First-principles data

When LuCdGe (lutetium cadmium germanide) (P6$_3$mc) is calculated with DFT (PBEsol) (remark: without LO-TO splitting), the top zone-centre optical mode is 190 cm^-1.

We ran DFT (PBEsol) on the Sr-Al compound SrAl$_2$ (Fd-3m) (on the lattice of LaAl2) (remark: without LO-TO splitting) and found that its top zone-centre optical mode is 337 cm^-1.

When Al4PAs3 (I-42m) is calculated with DFT (PBE) (remark: without LO-TO splitting), the top zone-centre optical mode is 396 cm^-1.

We ran DFT (r2SCAN) on the Ru-Pt-Ag-Ga compound RuPtAgGa (F-43m) (remark: without LO-TO splitting) and found that its top zone-centre optical mode is 210 cm^-1.

We ran PET-OMAD-S (machine-learned potential) on epsilon-TiH2 (I4/mmm) (+3.38% shear strain between [001] and [110]) (remark: without LO-TO splitting) and found that its top zone-centre optical mode is 1342 cm^-1.

We ran DFT (PBE) on TiAgAl2 (P4/mmm) (remark: without LO-TO splitting) and found that its top zone-centre optical mode is 322 cm^-1.

We ran DFT (PBEsol) on Nb$_2$SiAs (P6$_3$/mmc) (remark: without LO-TO splitting) and found that its top zone-centre optical mode is 434 cm^-1.

When zirconium monosulfide (ZrS) (P-6m2) (on the lattice of TiS) is calculated with DFT (PBEsol) (remark: without LO-TO splitting), the top zone-centre optical mode is 463 cm^-1.

We ran DFT (PBEsol) on zinc-blende CdS (F-43m) (at 2 GPa) (remark: without LO-TO splitting) and found that its top zone-centre optical mode is 248 cm^-1. As measured, CdS (F-43m) has a highest zone-centre phonon of 246 cm⁻¹ (film, 4.1 nm, 100 K, in situ resonant Raman).

We ran DFT (PBEsol) on WAlC$_2$ (tungsten aluminum carbide) (P3m1) (remark: without LO-TO splitting) and found that its top zone-centre optical mode is 788 cm^-1.

When cesium silver antimony chloride double perovskite is calculated with PET-OMAD-S (machine-learned potential) (remark: without LO-TO splitting), the top zone-centre optical mode is 268 cm^-1. Experiment gives it a highest zone-centre phonon of 288 cm⁻¹ (powder, Raman).

We ran SevenNet-l3i5 (machine-learned potential) on SbAuPdSn (P3m1) (remark: without LO-TO splitting) and found that its top zone-centre optical mode is 150 cm^-1.

When AlBNP (P3m1) (-0.5% uniaxial strain along [1-100]) is calculated with DFT (PBEsol) (remark: without LO-TO splitting), the top zone-centre optical mode is 855 cm^-1.

We ran EAM (force field) on B2 MgAg (+4.5% biaxial strain in the (001) plane, other dimensions held) (remark: without LO-TO splitting) and found that its top zone-centre optical mode is 198 cm^-1.

When Sc$_2$Ge (scandium germanide) (P6$_3$/mmc) is calculated with DFT (r2SCAN) (remark: without LO-TO splitting), the top zone-centre optical mode is 271 cm^-1.

When the Ru-Co-Al compound RuCoAl$_2$ (P4/mmm) is calculated with PET-OMAD-S (machine-learned potential) (remark: without LO-TO splitting), the top zone-centre optical mode is 388 cm^-1.

We ran DFT (r2SCAN) on rock-salt ZrC (Fm-3m) (at 6 GPa) (remark: without LO-TO splitting) and found that its top zone-centre optical mode is 427 cm^-1. When ZrC (Fm-3m) at ambient pressure is measured, the zone-centre TO phonon is 13 THz, or 434 cm⁻¹ (zone-centre optical mode, TO and LO not distinguished).

We ran PET-OMAD-S (machine-learned potential) on SrRh$_2$P$_2$ (strontium rhodium phosphide) (I4/mmm) (remark: without LO-TO splitting) and found that its top zone-centre optical mode is 364 cm^-1.

When GaBAsSb (R3m) (+0.8% biaxial strain in the (0001) plane) is calculated with MACE-MPA-0 (machine-learned potential) (remark: without LO-TO splitting), the top zone-centre optical mode is 393 cm^-1.

We ran DFT (PBEsol) on W5Mo3 (R32) (remark: without LO-TO splitting) and found that its top zone-centre optical mode is 278 cm^-1.

When Al$_3$BN$_2$P$_2$ (P-4m2) is calculated with MACE-MPA-0+D3(BJ) (machine-learned potential) (remark: without LO-TO splitting), the top zone-centre optical mode is 640 cm^-1.

We ran DFT (PBEsol) on potassium dichloroiodate (KICl$_2$) (R-3m) (remark: without LO-TO splitting) and found that its top zone-centre optical mode is 261 cm^-1.

When zinc-blende GaSb (F-43m) (at 4 GPa) is calculated with PET-OMAD-S (machine-learned potential) (remark: without LO-TO splitting), the top zone-centre optical mode is 235 cm^-1. Experimentally, GaSb (zinc blende, F-43m) at ambient pressure has a highest zone-centre phonon of 225.6 cm⁻¹ (Raman scattering).

When Ti$_3$Sb (titanium antimonide) (Pm-3n) is calculated with DFT (PBEsol) (remark: without LO-TO splitting), the top zone-centre optical mode is 306 cm^-1.

When B2 CoGa (Pm-3m) is calculated with DFT (PBE) (remark: without LO-TO splitting), the top zone-centre optical mode is 229 cm^-1.

We ran DFT (r2SCAN) on RuMo$_3$N$_4$ (ruthenium molybdenum nitride) (P-6m2) (remark: without LO-TO splitting) and found that its top zone-centre optical mode is 603 cm^-1.

We ran DFT (PBEsol) on RuSe2 (Pa-3) (remark: without LO-TO splitting) and found that its top zone-centre optical mode is 283 cm^-1.

When InGa$_2$AlP$_4$ (indium gallium aluminum phosphide) (I-42m) is calculated with PET-OMAD-S (machine-learned potential) (remark: without LO-TO splitting), the top zone-centre optical mode is 435 cm^-1.

When the Rh-Ga compound RhGa$_3$ (Pm-3m) is calculated with DFT (PBEsol) (remark: without LO-TO splitting), the top zone-centre optical mode is 193 cm^-1.

We ran SevenNet-0 (machine-learned potential) on rhombohedral YOF (R-3m) (remark: without LO-TO splitting) and found that its top zone-centre optical mode is 453 cm^-1.

We ran DFT (PBEsol) on MgCdTe$_2$ (magnesium cadmium telluride) (P-4m2) (remark: without LO-TO splitting) and found that its top zone-centre optical mode is 255 cm^-1.

We ran DFT (PBEsol) on rock-salt barium selenide (Fm-3m) (-1% uniaxial strain along [110]) (remark: without LO-TO splitting) and found that its top zone-centre optical mode is 110 cm^-1. Measurements on unstrained BaSe (Fm-3m) find a highest zone-centre phonon of 100 cm⁻¹ (infrared reflection TO mode).